DFT results

Q: What does DFT-PBEsol give for In2ZrC (space group P63/mmc)?
A: The average volume per atom is 18 Å^3/atom.

Task: estimate the DFT-r2SCAN result for FeCo2B (space group Pnma) (-1.2% biaxial strain in the (010) plane).
Answer: a-axis length 5.201 angstrom, b-axis lattice constant 6.587 angstrom, length of lattice vector c 4.387 angstrom, D_calc 8.155 g/cm³, avg. NN distance r_NN 2.043 angstrom and shortest Fe nearest-neighbour distance 2.119 angstrom

Q: What does DFT-PBEsol give for tetragonal lanthanum monobismuthide (LaBi) (space group #123) (using the LaSb cell parameters)?
A: The electronic density of states near the Fermi level (within about 0.2 eV) is 0.478 states/eV per atom, the G_VRH is 25.00 GPa, the E_Hill is 67.47 GPa, the C11 is 129.8 GPa, the C12 is 56.54 GPa and the C13 is 43.41 GPa.

Q: What does r²SCAN+D3(BJ) give for trigonal palladium vanadium sulfide (Pd3V2S8) (space group #164)?
A: The average volume per atom is 22 Å^3/atom.

Q: What does HISS give for Co7Ni5 (space group Pmm2) (+3% uniaxial strain along [001])?
A: The electronic density of states near the Fermi level (within about 0.4 eV) is 0.288 states/eV per atom, the spin polarization near E_F is -26.83 % and the largest atomic spin magnetic moment is 2.306 μ_B.

Task: estimate the r²SCAN+rVV10 result for Ni5AgSe (space group P4/mmm).
Answer: average volume per atom 13 Å^3/atom

Task: estimate the r²SCAN0 result for rhombohedral cadmium tin fluoride (CdSnF6) (space group #148).
Answer: calculated direct band gap 7.430 eV

Task: estimate the GFN1-xTB (tight binding) result for PbTi3O7 (space group P21/m).
Answer: average volume per atom 11 Å^3/atom

Q: What does DFT (LDA) give for wurtzite gallium monophosphide (at a pressure of 4 GPa)?
A: The average volume per atom is 19 Å^3/atom.
Experimentally, GaP (F-43m) at ambient pressure has a volume of 20.24 Å³/atom (diffraction).

Q: What does MACE-MPA-0 (machine-learned potential) give for rhombohedral magnesium zinc aluminum selenide (MgZnAl4Se8) (space group #160)?
A: The E_f is -0.8 eV/atom.

Q: What does PET-OMAD-S (machine-learned potential) give for Sn6TeSe (space group Pmm2) (+1.6% biaxial strain in the (010) plane)?
A: The average volume per atom is 29 Å^3/atom.

Q: What does DFT-PBEsol give for Pt2NiAgCo8 (space group P2/m) (-1% uniaxial strain along [010])?
A: The a-axis length is 5.172 angstrom, the b-axis lattice constant is 3.526 angstrom, the length of lattice vector c is 8.185 angstrom, the D_calc is 12.03 g/cm³, the avg. NN distance r_NN is 2.461 angstrom and the shortest Ag nearest-neighbour distance is 2.586 angstrom.

Q: What does AM05 give for Fe3Co3Ni2 (space group Immm) (remark: doubtful: it includes the strain energy of another functional's geometry)?
A: The E_f is 0.0 eV/atom.

Q: What does DFT-PBEsol give for monoclinic technetium palladium oxide (TcPdO4) (space group #14) (remark: doubtful: a missing or small moment may come from starting with too little spin, or none)?
A: The electronic density of states near the Fermi level (within about 0.4 eV) is 0.537 states/eV per atom.

Task: estimate the EAM (force field) result for orthorhombic Pt2Cu7 intermetallic (space group #71).
Answer: softest optical mode frequency at q = 0 (negative if unstable) 32.37 cm^-1

Task: estimate the PET-OMat-S (machine-learned potential) result for Co2PtPdSi2 (space group P-4m2).
Answer: softest optical mode frequency at q = 0 (negative if unstable) 106.0 cm^-1

Q: What does CHGNet 0.3.0 (machine-learned potential) give for orthorhombic diyttrium trisulfide (Y2S3) (space group #70) ((001)-plane biaxial strain: +1%)?
A: The average volume per atom is 27 Å^3/atom.
Experiment gives unstrained Y2S3 (P21/m) a volume of 23.57 Å³/atom (293 K, diffraction).

Task: estimate the r²SCAN-L result for cubic TiRhCoCu intermetallic (space group #216).
Answer: average volume per atom 13 Å^3/atom

Q: What does HSE06+D3(BJ) give for triclinic C32H22Br2O2 (space group #2) (at a pressure of 2 GPa) (remark: without LO-TO splitting)?
A: The highest optical phonon frequency at Γ is 3270 cm^-1.

Task: estimate the MACE-MPA-0 (machine-learned potential) result for BeAg2SnTe4 (space group P1).
Answer: average volume per atom 31 Å^3/atom

Task: estimate the DFT-HSE06 result for tetragonal TiSiC2 (space group #115).
Answer: average volume per atom 12 Å^3/atom

Q: What does DFT-PBEsol give for monoclinic lanthanum aluminum hafnium oxide (La3Al15Hf5O37) (space group #9) (remark: doubtful: the cell isn't fully relaxed)?
A: The average volume per atom is 11 Å^3/atom.

Task: estimate the DFT-r2SCAN result for orthorhombic Lu4CSeS (space group #74).
Answer: average volume per atom 22 Å^3/atom

Q: What does DFT (LDA) give for rhombohedral ZnCd3Se2Te2 (space group #160)?
A: The G_VRH is 15.69 GPa, the E_Hill is 43.20 GPa, the C11 is 84.17 GPa, the C12 is 47.02 GPa and the C13 is 43.23 GPa.

Q: What does LAK give for Ta4GaGeC2 (space group P-6m2) (on the lattice of V4GaGeC2)?
A: The electronic density of states near the Fermi level (within about 0.2 eV) is 0.289 states/eV per atom.

Q: What does SevenNet-l3i5 (machine-learned potential) give for rhombohedral PdAu2Sn4 intermetallic (space group #166)?
A: The softest optical mode frequency at q = 0 (negative if unstable) is 18.33 cm^-1.

Task: estimate the WC result for Ga4Al2As3Sb3 (space group P3m1).
Answer: E_f -0.2 eV/atom

Q: What does DFT-PBEsol give for tetragonal MgSn3 intermetallic (space group #123)?
A: The D_calc is 6.325 g/cm³, the avg. NN distance r_NN is 3.271 angstrom, the a-axis length is 4.669 angstrom, the length of lattice vector c is 4.582 angstrom and the ⟨d_NN⟩ (Mg site, 12-fold coordination) is 3.281 angstrom.

Q: What does DFT-HSE06 give for trigonal ordered Cd0.5Zn0.5O (space group #156) (ε_[1-100] = -1%, uniaxial)?
A: The calculated band-gap energy is 1.3 eV.

Task: estimate the DFT-r2SCAN result for orthorhombic Zn2OCl2 (space group #70) (under uniaxial strain of +1.5% in the [001] direction, other dimensions fixed).
Answer: electron effective mass 0.32 m₀

Task: estimate the GW (G0W0 from r²SCAN) result for monoclinic ruthenium tetraoxide (RuO4) (space group #15) (at a pressure of 1.5 GPa).
Answer: calculated band-gap energy 4.5 eV

Task: estimate the DFT-PBEsol result for cubic strontium copper titanium hydride (SrCuTiH6) (space group #216).
Answer: net magnetic moment μ 0.1 μ_B/atom